crystal & space group & system & method & bulk modulus K [GPa] & measured \\
\hline
MgCd2PAs & P3m1 & - & GGA-PBEsol & 64 & - \\
MnCo$_3$ & P4/mmm, no. 123 & - & PET-OMat-S (machine-learned potential) & 148 & - \\
CoNiSi2P2 & R3m & - & MACE-MPA-0 (machine-learned potential) & 161 & - \\
cubic perovskite BaNbO$_3$ & Pm$\bar{3}$m, no. 221 & - & GGA-PBEsol & 186 & - \\
PdPtGe & Amm2, no. 38 & - & PET-MAD-S 1.6 (machine-learned potential) & 165 & - \\
ScYAlN$_3$ & P3m1, no. 156 & - & PET-OMAD-S (machine-learned potential) & 138 & - \\
beta-Sn$_3$N$_4$ & - & - & GGA-PBE & 102 & Sn3N4 (γ, spinel, Fd-3m): bulk modulus = 149 GPa (equation of state) \\
Si$_7$C & P$\bar{4}$3m, no. 215 & - & GGA-PBE & 104 & - \\
HfNbAlC & P-6m2 & - & SevenNet-l3i5 (machine-learned potential) & 142 & - \\
KBiZr$_2$O$_6$ & C2/m, no. 12 & - & GGA-PBE & 76 & - \\
ScNiP & F-43m & - & r²SCAN & 140 & - \\
CuPt-ordered GaP$_{0.5}$As$_{0.5}$ & R3m, no. 160 & on the lattice of Al2PAs & GFN1-xTB (tight binding) & 92 & - \\
ordered Ti$_{0.5}$Zr$_{0.5}$C & P4/mmm, no. 123 & - & r²SCAN & 238 & - \\
γ′-Co$_4$N & - & - & GGA-PBE & 223 & - \\
TaWCo$_6$ & P$\bar{6}$m2, no. 187 & - & MACE-MPA-0 (machine-learned potential) & 244 & - \\
willemite-II Si3N4 & I-43d & - & rev-vdW-DF2 & 247 & Si3N4 (P63/m): bulk modulus = 270 GPa (equation of state) \\